Calculations on trigonal MoSnS3Se in #156 with PBE+D3(BJ) yield a volumetric mass density of 5.356 g cm⁻³, a nearest-neighbor distance averaged over all atoms of 2.526 Å, a cell length a of 3.395 Å, a length of lattice vector c of 24.22 Å and a mean bond length between the Sn site and its 6 nearest neighbours of 2.591 Å. With DFT (LDA), we obtain for orthorhombic IrWS in #31 an atomic volume of 16.9 Å^3/atom. Calculations on monoclinic GaAl2As3 in #9 with PET-OMAD-S (machine-learned potential) yield a Voigt–Reuss–Hill shear modulus of 36.52 GPa and a Young's modulus (Voigt–Reuss–Hill average) of 92.50 GPa. With DFT (PBE), we obtain for MgCdZn4O6 in P2/m (-1.6% biaxial strain in the (001) plane) an atomic volume of 10.4 Å^3/atom. With MACE-MPA-0 (machine-learned potential), we obtain for trigonal In2PAs in #156 an atomic volume of 28.1 Å^3/atom. With DFT (PBEsol), we obtain for tetragonal NaLaTi2O6 in #123 (+1.12% shear deformation between [110] and [001]) (remark: doubtful) an average electron effective mass of 0.60 m₀. With DFT (r2SCAN), we obtain for cubic Ga4Sb3N in #215 a volumetric mass density of 5.798 g cm⁻³, a nearest-neighbor distance averaged over all atoms of 2.293 Å, a cell length a of 5.734 Å and a mean bond length between the N site and its 4 nearest neighbours of 2.083 Å. Calculations on hexagonal TiCu in #187 (ε_biax = -0.8% in the (0001) plane) with MACE-MPA-0 (machine-learned potential) yield an E(ε) − E(0) of 1.230 meV atom⁻¹ and a mean in-plane stress σ_∥ (positive = tensile) of -1.730 GPa. With DFT (PBEsol), we obtain for Ti8Al4CN3 in P-3m1 (+1% biaxial strain in the (0001) plane) an atomic volume of 13.2 Å^3/atom. Measurements on Nb3Al (Pm-3n) find a = 5.187 Å (A15, pressed powder fired in helium) and a density of 7.3 g/cm³ (A15). With DFT (PBE), we obtain for A15 Nb3Al in Pm-3n a cell length a of 5.193 Å, a volumetric mass density of 7.250 g cm⁻³, a nearest-neighbor distance averaged over all atoms of 2.673 Å, a shortest center-to-vertex distance in the Nb coordination polyhedron of 2.596 Å and a distance from niobium to the furthest atom in its first coordination sphere of 3.180 Å. With DFT (PBEsol), we obtain for orthorhombic Ba2MnVO6 in #25 a volumetric mass density of 6.552 g cm⁻³, a nearest-neighbor distance averaged over all atoms of 2.049 Å, a cell length a of 3.915 Å, a b-axis lattice constant of 7.723 Å, a length of lattice vector c of 3.994 Å and a mean bond length between the Mn site and its 6 nearest neighbours of 1.989 Å. Calculations on Zn2SnS2Se in Imm2 with DFT (PBEsol) yield a mean density of states in a window of roughly ±0.2 eV centred on E_F of 0.208 states/eV per atom. With r2SCAN+D3(BJ), we obtain for trigonal In2Ga2Se3Te in #156 (ε_biax = -2.4% in the (0001) plane) an E(ε) − E(0) of 10.53 meV atom⁻¹ and a mean in-plane stress σ_∥ (positive = tensile) of -2.501 GPa. With DFT (LDA), we obtain for orthorhombic MnFeNi2P2 in #31 a mean density of states in a window of roughly ±0.4 eV centred on E_F of 0.727 states/eV per atom, a degree of spin polarisation around E_F of -47.50 % and a maximum atom-resolved spin moment of 2.401 μ_B. Measurements on Co3Si (P63/mmc) find a = 4.98, c = 4.07 Å (powder). Calculations on hexagonal Co3Si in #194 (NSP calculation) with DFT (PBEsol) yield a cell length a of 4.886 Å, a length of lattice vector c of 3.903 Å, a volumetric mass density of 8.433 g cm⁻³ and a nearest-neighbor distance averaged over all atoms of 2.407 Å. Calculations on rhombohedral In5N2As3 in #160 (-0.8% strain applied along the [0001] axis) with DFT (r2SCAN) yield a mean density of states in a window of roughly ±0.2 eV centred on E_F of 0.119 states/eV per atom.